* VO2(R): PET-OMat-S (machine-learned potential) (remark: doubtful: it relaxed to a cell whose proportions differ from the given one's by over 8%) average volume per atom 10.3 Å^3/atom; vs experiment: volume = 9.77 Å³/atom (diffraction)
* Zr2MoWGe4Si4 (Pmc2_1), 2 + 2 superlattice: DFT (PBE) DOS near E_F (about ±0.4 eV) 0.380 states/eV per atom
* platinum palladium germanide (PtPdGe2) (Pmc2_1): PET-OMAD-S (machine-learned potential) incompressibility 146 GPa
* indium sulfide (InS), isolated sheet, two layers, parallel, S over S: PBE0@PBE computed bandgap energy 2.98 eV
* NaLiSb2Se4 (Pmm2), 1 + 1 superlattice: MACE-MPA-0 (machine-learned potential) maximum phonon frequency at Γ (simulation cell) 230.5 cm-1
* IrNi3 intermetallic (R-3m): PET-OMat-S (machine-learned potential) formation energy per atom 0.06 eV per atom
* iron manganese boride (FeMnB2) (Pmc2_1): r2SCAN meta-GGA DOS near E_F (about ±0.4 eV) 0.441 states/eV per atom, DOS spin polarization near E_F -9.06 %, largest single-site spin moment (m_max) 2.376 μ_B
* HfSeTe, sheet: DFT-LDA DOS near E_F (about ±0.2 eV) 0.244 states/eV per atom
* rutile-type WO2: HSE06 hybrid DFT computed bandgap energy 0.00 eV
* GeSb2Te4, isolated sheet: DFT-LDA computed bandgap energy 0.31 eV
* ordered In0.5Al0.5Sb (R3m): PET-OMAD-S+D3(BJ) (machine-learned potential) average volume per atom 30.6 Å^3/atom
* aluminum antimonide (AlSb): DFT (PBE) average volume per atom 30.3 Å^3/atom; vs experiment: volume = 28.86 Å³/atom (diffraction)
* cadmium magnesium zinc sulfide (CdMgZn2S4) (P-42m): DFT (PBE) direction-averaged hole mass m_h (harmonic mean) 0.437 m_0
* iron cobalt nickel boride (Fe2CoNiB4) (Pm), 2 + 2 superlattice: SevenNet-0 (machine-learned potential) formation energy per atom -0.37 eV per atom
* PdIrCo4Pt2 intermetallic (P2/m), 1 + 1 superlattice: DFT (PBEsol) formation energy per atom 0.04 eV per atom
* LiAu3 intermetallic (P6_3/mmc): PET-MAD-S 1.6 (machine-learned potential) formation energy per atom -0.33 eV per atom
* yttrium indium chloride (YInCl2), isolated sheet: PBE+D3(BJ) (remark: doubtful) work function 4.60 eV
* Ga2AsP (P-4m2), 2 + 2 superlattice: GW (G₀W₀@PBE) computed bandgap energy 1.54 eV; vs experiment: Ga2AsP (alloy, F-43m): band gap = 2.0 eV (300 K)
* molybdenum telluride (MoTe2), isolated sheet: rev-vdW-DF2 CBM depth below vacuum 3.96 eV
* half-Heusler TiPtGe (F-43m): PET-OMAD-S+D3(BJ) (machine-learned potential) formation energy per atom -0.87 eV per atom
* lanthanum platinum aluminum silicide (LaPt2AlSi) (P4/nmm): DFT-LDA (remark: doubtful: it includes the strain energy of another functional's geometry) formation energy per atom -1.10 eV per atom
* bcc Ta: DFT-LDA average volume per atom 17.2 Å^3/atom; vs experiment: volume = 18.06 Å³/atom (diffraction)
* wurtzite AlN (P63mc): DFT (PBE) direction-averaged hole mass m_h (harmonic mean) 0.658 m_0
* L10 NiPd (P4/mmm), 1 + 1 superlattice: DFT (PBEsol) formation energy per atom 0.04 eV per atom